Simulation summary

Measurements on Fe2B (I4/mcm) find a saturation moment per atom of 1.27 μB (0 K, absolute saturation). Fe2B [No. 140] was studied in PBEsol, where its total magnetic moment per atom equals 1.1 μB per atom.
Within MS-B86bl, AuNi4 [No. 71] is found to have a total magnetic moment per atom of 0.6 μB per atom.
ScSmAs2 [No. 166] was studied in HSE06, where its total magnetic moment per atom equals 1.3 μB per atom.
AlNiRuCo [No. 129] (1:1 superlattice) was studied in LDA, where its total magnetic moment per atom equals 0.4 μB per atom.
Within r2SCAN, MgMnSe2 [P4/mmm] (1 + 1 superlattice) (remark: not the ground state) is found to have a total magnetic moment per atom of 1.2 μB per atom.
Zr2Sc2Co3Ga [P4mm] (2 + 2 superlattice) was studied in LDA, where its total magnetic moment per atom equals 0.1 μB per atom.
Within optB86b-vdW, PtCoMg4Ba2 [No. 12] (2:2 superlattice) is found to have a total magnetic moment per atom of 0.0 μB per atom.
Within PBEsol+U, Mn2WCrO8 [No. 38] (1:1 superlattice) is found to have a total magnetic moment per atom of 0.8 μB per atom.
Within PBEsol, Co2Ru3Os3Sc4 [No. 166] (1:1 superlattice) is found to have a total magnetic moment per atom of 0.1 μB per atom.
When Ni3Pt (Pm-3m) is measured, the saturation moment per atom is 0.38 μB (Cu3Au type (L1_2), ordered, annealed, ordered; extrapolated to 0 K). Cu3Au-type Ni3Pt was studied in r2SCAN, where its total magnetic moment per atom equals 0.7 μB per atom.
Within LDA, Zr2Ti2Mn3Rh [P4mm] (2 + 2 superlattice) (remark: doubtful: the result may owe much to the strain of another method's geometry) is found to have a total magnetic moment per atom of 0.4 μB per atom.
Within PBEsol+U+SOC, Am2O2BrCl [No. 11] (2:2 superlattice) is found to have a total magnetic moment per atom of 1.9 μB per atom.
BiEr2Se [No. 166] was studied in HISS, where its total magnetic moment per atom equals 1.5 μB per atom.
Ni4FeMnSi2 [No. 123] was studied in mBEEF, where its total magnetic moment per atom equals 1.0 μB per atom.
Within LAK, rutile VO2 [No. 136] is found to have a total magnetic moment per atom of 0.3 μB per atom.
Ti10VCr [P-62m] (1 + 1 superlattice) was studied in optB88-vdW, where its total magnetic moment per atom equals 0.2 μB per atom.
Within LAK, NaLiTiCrSe4 [P2] (2 + 2 superlattice) is found to have a total magnetic moment per atom of 0.5 μB per atom.
HfTi2CrC2N2 [No. 8] (4:4 superlattice) was studied in MS-B86bl, where its total magnetic moment per atom equals 0.3 μB per atom.
Within MVS, Mo2VTiSe4Te4 [No. 156] (1:1 superlattice) is found to have a total magnetic moment per atom of 0.1 μB per atom.
Within HSE06, VSr2O3 [No. 164] (remark: not the ground state) is found to have a total magnetic moment per atom of 0.5 μB per atom.
An isolated sheet of MnSeTe (parallel bilayer, Se-on-Mn stacking) was studied in mTASK, where its total magnetic moment per atom equals 1.0 μB per atom.
Within PBEsol, Co3NiCa4 [No. 25] is found to have a total magnetic moment per atom of 0.3 μB per atom.
Within LDA, MnTaO2F4 [No. 123] (1:1 superlattice) is found to have a total magnetic moment per atom of 0.5 μB per atom.
Ni5Cu5Mn2 [No. 25] (1:1 superlattice) was studied in HISS (remark: not the ground state), where its total magnetic moment per atom equals 1.1 μB per atom.
Within r2SCAN, NiAu2Li2 [No. 59] (2:2 superlattice) (remark: doubtful) is found to have a total magnetic moment per atom of 0.1 μB per atom.
Experiment gives Fe0.5Ni0.5 (alloy, Fm-3m) a saturation moment per atom of 1.65 μB (magnetisation). Within r2SCAN-L, L10 FeNi [No. 123] is found to have a total magnetic moment per atom of 1.6 μB per atom.
Within r2SCAN, CoFeRu4Sc6 [No. 47] (1:1 superlattice) is found to have a total magnetic moment per atom of 0.2 μB per atom.
Within r2SCAN, Zn2VSe4 [I-4] is found to have a total magnetic moment per atom of 0.1 μB per atom.
Within r2SCAN, SmNaTe2 [No. 166] is found to have a total magnetic moment per atom of 1.3 μB per atom.
RhNiCs2S4 [No. 13] (2:2 superlattice) was studied in r2SCAN+rVV10, where its total magnetic moment per atom equals 0.1 μB per atom.
CoIr3 [No. 139] was studied in PBEsol, where its total magnetic moment per atom equals 0.3 μB per atom.
MoCs2I3Br3 [No. 156] (1:1 superlattice) was studied in HSE06, where its total magnetic moment per atom equals 0.2 μB per atom.